Computed values

According to Meep, on r2SCAN, AsCuO4 (Cmcm) (gap: HSE06, wavelength: 193, period: 100, width: 30, height: 150) has a polarization extinction ratio (PER) of the wire grid at 193 nm of 12.1 dB and a WGP transmission T (λ = 193 nm) of 44 %.
At the PBE0 level, Ba4Hf3O10 (I4/mmm) shows a calculated bandgap of 5.9 eV.
According to r²SCAN, B4Fe2Mn(114) (Immm) has a workfunction of 4.6 eV.
According to Boltzmann equation in the hybrid HSE06, CdO5Zn4 (P3m1) has a wave-like tunneling fraction of κL at 300 K from the Boltzmann transport equation with HSE06 of 2.09 %, a ratio of largest to smallest principal lattice thermal conductivity at 300 K from the phonon Boltzmann equation at the HSE06 level of 2.45, a HSE06 Boltzmann-transport lattice thermal conductivity κl along the poorest-conducting direction at 300 K of 7.85 W/m·K, an average phonon broadening relative to mode frequency at 300 K from the BTE with the HSE06 hybrid functional of 1.15 % and a Tr(κph)/3 at 300 K at the HSE06 level of 15.4 W/m·K.
According to r2SCAN+rVV10, the (100) surface of kyawthuite (BiSbO4) (C2/c) has an IP of 5.6 eV.
According to r2SCAN+U, BaCu2O8V2 (I-42d) has a G-modulus of 39 GPa and a Young's modulus of elasticity of 98 GPa.
At the MPB, on r2SCAN+rVV10 with the gap of HSE06 level, O5Pb3Ti (P4/nmm) shows a short-wavelength limit of anomalous group-velocity dispersion in a waveguide of 730 nm.
At the r²SCAN level, Al3CuSi2Y3 (P-62m) shows a minimum over directions of the phonon-limited resistivity ρ at 300 K (r2SCAN, with SOC correction if any) of 31.46 uOhm cm.
According to r2SCAN+D4, GeTe (Cmcm) (remark: without scattering by electrons) has a r2SCAN phonon thermal conductivity in the a direction at 300 K from Boltzmann transport theory of 5.81 W/m·K, a κph(300 K) parallel to b from the Peierls–Boltzmann equation at the r²SCAN level of 0.78 W/m·K, a κph ∥ c (300 K, BTE, r2SCAN) of 6.01 W/m·K, a mean κ_lat at 300 K with no phonon–isotope scattering (r2SCAN phonon BTE) of 4.31 W/m·K and a lattice thermal conductivity along the most conductive direction at 300 K (BTE, r2SCAN) of 6.01 W/m·K. Measurements on GeTe (R3m) find a thermal conductivity of 1.75 W/(m K) (polycrystal, 295 K, less the electrons' part, laser flash). Measurements on GeTe (rhombohedral, R3m) find a thermal conductivity of 8 W/(m K) (300 K, total, p-type with high carrier concentration).
According to r2SCAN+DMFT at 600 K with U = 5 eV and no U on the anions, murdochite-type MnNi6O8 (u: 5.0, double counting: following, bands: r2scan, kelvin: 600, wavelength: 633) has an energy gap of the paramagnetic phase in the DMFT optical-response calculation of 1.7 eV, a reflectance at a wavelength of 633 nm from dynamical mean-field theory of 24 %, a DMFT absorption coefficient at 633 nm of 4.9 per μm, a photon energy at which an insulator's DMFT absorption coefficient reaches 5 μm⁻¹ of 2.0 eV and an α_sol (200 nm insulator film, DMFT) of 40 %.
According to a symmetry test for polarity (on r2SCAN+rVV10's structure), stannite Cu2SiTe4Zn (I-42m) has an ideal switching field of 0 MV/cm.
At the Boltzmann equation in r2SCAN, with Cr's mass set to 69.7 level, spinel CoCr2O4 (Fd-3m) (temperature: 300, mass of: Cr, mass: 69.7) shows a mean relative phonon linewidth at 300 K (BTE, r2SCAN, one element's mass changed) of 0.49 %, an off-diagonal share of the phonon thermal conductivity at 300 K from r2SCAN Boltzmann transport with one atomic species assigned a different mass of 1.12 %, a relative weight of four-phonon processes in the scattering of heat-conducting phonons at 300 K after changing the mass of one atomic species (r2SCAN Boltzmann transport) of 3.8 % and a phonon mean free path at 50% cumulative lattice thermal conductivity at 300 K (BTE, r2SCAN, one element's mass changed) of 218.6 nm.
According to r²SCAN, BaIn2Te4 (Cccm) has a r2SCAN phonon thermal conductivity in the a direction at 300 K from Boltzmann transport theory of 1.79 W/m·K, a κph(300 K) parallel to b from the Peierls–Boltzmann equation at the r²SCAN level of 0.99 W/m·K, a κph ∥ c (300 K, BTE, r2SCAN) of 0.98 W/m·K, a thermal-conductivity-weighted median phonon mean free path at 300 K from r2SCAN BTE calculations of 24.9 nm, a mean κ_lat at 300 K with no phonon–isotope scattering (r2SCAN phonon BTE) of 1.26 W/m·K and a four-phonon scattering fraction for heat-carrying modes at 300 K from the Boltzmann transport equation with r2SCAN of 9.4 %.
At the r2SCAN+U level, FeGe2MgO6 (C2/c) shows a G-modulus of 64 GPa and a Young's modulus of elasticity of 165 GPa.
According to r2SCAN+rVV10, Ga2O7Si2 (P2_1/c) has a compression modulus of 132 GPa.
At the r2SCAN+rVV10 level, Be3Se4Zn (P-43m) shows a calculated EP at the smallest direct gap of 0.00 eV.